DFT results

As1 Ba2 Cd1 P1 (space group Ima2, no. 46); PBEsol+D3(BJ) (remark: doubtful: it includes the strain energy of another functional's geometry); heat of formation -0.9 eV/atom
lithium azide (LiN3) (space group C2/m); r²SCAN; heat of formation -0.2 eV/atom; vs experiment: formation enthalpy 2.6 kcal/mol (298 K)
HfTiPt2Se6Te2 (space group P1); rVV10 (remark: doubtful: it relaxed to a cell whose proportions differ from the given one's by over 8%); heat of formation -0.6 eV/atom
Bi3 K1 Mg3 Zn1 (space group R3m, no. 160); HSE (remark: doubtful: it includes the strain energy of another functional's geometry); heat of formation -0.3 eV/atom
Sc2Fe2CSn2 (space group C2/m); r²SCAN; heat of formation -0.4 eV/atom
Ag5 Pd1 Sn2 (space group P3m1, no. 156); r²SCAN; heat of formation 0.1 eV/atom
Ag2 Ge1 S3 (space group Cc, no. 9); r2SCAN+D3(BJ)-ATM; heat of formation -0.3 eV/atom; vs experiment: Ag2 Ge1 S3 (Cmc21): formation enthalpy -198 kJ/mol (298 K, EMF)
ZrTiSi4 (space group Pmma); PET-OMAD-S (machine-learned potential); heat of formation -0.7 eV/atom
H1 Lu1 O1 S1 (space group P21/m, no. 11); SevenNet-l3i5 (machine-learned potential); heat of formation -2.0 eV/atom
HfTi3Cr2Ir2 (space group I4mm); optPBE-vdW; heat of formation -0.5 eV/atom
Cl2 Cs1 F1 Hg1 (space group P21/m, no. 11); HSE (remark: doubtful: it includes the strain energy of another functional's geometry); heat of formation -1.6 eV/atom
Hf1 Ni2 Si2 (space group I4/mmm, no. 139); SevenNet-l3i5 (machine-learned potential); heat of formation -0.8 eV/atom
Ag2 Au6 Ga2 Sb1 (space group Cm, no. 8); r²SCAN (remark: doubtful: it relaxed to a cell whose proportions differ from the given one's by over 8%); heat of formation 0.0 eV/atom
Hg1 Mg2 Te5 Zn2 (space group Imm2, no. 44); r2SCAN+rVV10; heat of formation -0.6 eV/atom
Cl4 Cu2 Zn1 (space group I-42m, no. 121); HSE; heat of formation -0.9 eV/atom
AgInBi (space group F-43m); r²SCAN; heat of formation 0.1 eV/atom
MgCdZr6 (space group Cmmm); r²SCAN; heat of formation 0.0 eV/atom
Ir4Pb3Ge (space group Pmm2); GGA-PBEsol; heat of formation 0.2 eV/atom
Ca1 Pt2 Y1 (space group P4/mmm, no. 123); r2SCAN+SOC; heat of formation -1.1 eV/atom
Ba2 Pt1 Si1 (space group R3m, no. 160); r²SCAN; heat of formation -0.8 eV/atom
Ba3TaNbTiO9 (space group P3m1); SevenNet-l3i5 (machine-learned potential); heat of formation -2.9 eV/atom
Ni5 U1 (space group F-43m, no. 216); rVV10; heat of formation -0.3 eV/atom; vs experiment: formation enthalpy -237.2 kJ/mol (295 K, solution calorimetry in liquid aluminium)
Al1 As2 Hf4 Zr2 (space group Amm2, no. 38); LDA (remark: doubtful: it includes the strain energy of another functional's geometry); heat of formation -0.7 eV/atom
Cu1 O3 Pb1 Sr1 (space group C2/c, no. 15); GGA-PBEsol; heat of formation -1.5 eV/atom